Simulation summary

GW (G₀W₀@PBE) gives aluminum arsenide a calculated direct band gap of 2.730 eV. Measurements on AlAs (F-43m) find a smallest direct gap of 3.0 eV (zincblende).
DFT (PBEsol) gives Ga6SbAs5 in P3m1, trigonal ((11-20) in-plane biaxial strain of +4.5%, no out-of-plane cell relaxation) a ΔE vs. the undeformed cell of 43.39 meV per atom and an average in-plane stress (σ_xx + σ_yy)/2 (tensile > 0) of 5.890 GPa.
HSE06 hybrid DFT gives AlScYN3 in P3m1, trigonal (-2.4% axial strain in the [1-100] direction) a calculated direct band gap of 2.473 eV.
HSE06@PBE predicts that zinc-blende gallium nitride in F-43m, cubic (+2% (110) biaxial strain) has a calculated E_gap of 2.65 eV. In the lab, unstrained GaN (F-43m) shows a band gap of 3.28 eV.
DFT (PBEsol) gives europium digermanide in P6/mmm, hexagonal (+3% (0001) biaxial strain) (remark: doubtful) an electronic density of states near the Fermi level (within about 0.2 eV) of 0.773 states/eV per atom and a spin polarization P close to the Fermi level of 50.49 %.
revPBE gives YNbO4 in P-4m2 (remark: doubtful) a conduction-band effective mass of 0.63 m₀.
DFT (PBE) predicts that TiW2ZrSi4 in Pmm2, orthorhombic (+1% (100) biaxial strain) has an electronic density of states near the Fermi level (within about 0.2 eV) of 0.421 states/eV per atom, a ΔE vs. the undeformed cell of 2.938 meV per atom and an average in-plane stress (σ_xx + σ_yy)/2 (tensile > 0) of 2.806 GPa.
PW91 gives Hf3MoN4 in Cmmm an electronic density of states near the Fermi level (within about 0.2 eV) of 0.272 states/eV per atom.
GFN1-xTB (tight binding) gives Ge2C3 in R3m, rhombohedral an electronic density of states near the Fermi level (within about 0.2 eV) of 0.183 states/eV per atom.
HSE06@PBE gives BeCdSi2P4 in I-4 (at 16 GPa) a calculated E_gap of 1.76 eV.
DFT (PBEsol) gives Ti2HfSiO8 in Pm, monoclinic a conduction-band effective mass of 1.08 m₀.
optB86b-vdW predicts that InAgSe in P4/mmm (on the lattice of InNaSe) (remark: doubtful) has an electronic density of states near the Fermi level (within about 0.2 eV) of 0.364 states/eV per atom and a mean magnitude of the group velocity on the Fermi surface of 6.107 10⁵ m/s.
DFT (PBE) predicts that Fe3Co10Pt in P3m1 has a net magnetic moment μ of 1.67 Bohr magnetons per atom.
r2SCAN meta-GGA predicts that RuCo2 in I4/mcm has a net magnetic moment μ of 1.40 Bohr magnetons per atom.
r2SCAN meta-GGA gives FeMnSe2 in P-4m2, tetragonal (-1.2% (001) biaxial strain) an electronic density of states near the Fermi level (within about 0.2 eV) of 0.393 states/eV per atom, a mean magnitude of the group velocity on the Fermi surface of 4.275 10⁵ m/s, a spin polarization P close to the Fermi level of 19.80 % and a maximum local spin moment of 2.551 μB.
DFT (PBEsol) gives Li3NbO4 in Pnma (on the lattice of Li3VO4) (remark: doubtful) a harmonic mean of the directional hole effective masses of 3.982 m₀.
DFT (PBE) gives Mn3Co3Ga2 in P-4m2 a net magnetic moment μ of 1.35 Bohr magnetons per atom.
DFT (PBEsol) gives In2PSb in P-4m2, tetragonal (applied [100]–[001] shear of +2.4%) a ΔE vs. the undeformed cell of 1.614 meV per atom and a shearing stress of 0.735 GPa.
MACE-MPA-0+D3(BJ) (machine-learned potential) predicts that indium sulfide in Cc, monoclinic has a volume per atom of 25.0 Å³/atom. As measured, In2S3 (R-3c) has a volume of 21.83 Å³/atom (diffraction).
MACE-MPA-0 (machine-learned potential) gives Sc4AlN5 in Immm (+4.5% biaxial strain in the (001) plane) a ΔE vs. the undeformed cell of 60.75 meV per atom and an average in-plane stress (σ_xx + σ_yy)/2 (tensile > 0) of 18.60 GPa.
PBE+D3(BJ) gives AgIn2Sn2 in I4/mmm (+2% uniaxial strain along [110]) an electronic density of states near the Fermi level (within about 0.2 eV) of 0.431 states/eV per atom.
DFT (PBEsol) predicts that Zn7MgO8 in Pm, monoclinic has a harmonic mean of the directional hole effective masses of 0.518 m₀.
DFT (PBEsol) gives Sn2ZrPb3O9 in Pmm2, orthorhombic (-0.5% (001) biaxial strain) a volume per atom of 13.9 Å³/atom.
PET-OMat-S (machine-learned potential) predicts that InSb2Ga3N6 in P31m, trigonal has a volume per atom of 14.9 Å³/atom.
DFT (PBEsol) gives CrNaSe2 in C2/m, monoclinic (remark: not the ground state) a net magnetic moment μ of 0.00 Bohr magnetons per atom. As measured, CrNaSe2 (R-3m) has a saturation moment per atom of 0.75 μB (single crystal, in a saturating field, 2 K, SQUID magnetometry).
DFT (PBE) gives SnCuAg2 in P2_1/m, monoclinic (-2.4% (001) biaxial strain) an a of 4.847 Å, a lattice parameter b of 4.549 Å, a cell parameter along the c axis of 6.450 Å, a mass per unit volume of 9.295 g/cm^3, a mean nearest-neighbour distance of 2.769 Å and a shortest Sn–neighbor distance in the first coordination shell of 2.709 Å.
WC predicts that NiIr3Si8 in Pmmm, orthorhombic has an electronic density of states near the Fermi level (within about 0.4 eV) of 0.278 states/eV per atom.
DFT (PBE) predicts that Hf2GeO6 in P-3m1, trigonal has a calculated direct band gap of 2.311 eV.
DFT (PBEsol) predicts that Ti4CN3 in Pm-3m, cubic (at a pressure of 2.5 GPa) has an a of 4.213 Å, a mass per unit volume of 5.452 g/cm^3, a mean nearest-neighbour distance of 2.106 Å, a shortest C–neighbor distance in the first coordination shell of 2.106 Å, a d_max from C to its first coordination shell of 2.106 Å and a ΔV/V_0 of -0.829 %.
r2SCAN+rVV10 predicts that Cu2InGaO4 in P-3m1 has a calculated direct band gap of 1.235 eV.
rev-vdW-DF2 gives cadmium iodide in R-3m, rhombohedral a calculated direct band gap of 2.105 eV. Experiment gives CdI2 (P63mc) a smallest direct gap of 3.8 eV (at an unstated temperature, by optical reflectivity, on a single crystal).
rev-vdW-DF2 gives CaGeCl4 in P4/nmm an a of 5.109 Å, a cell parameter along the c axis of 11.03 Å, a mass per unit volume of 2.936 g/cm^3 and a mean nearest-neighbour distance of 2.636 Å.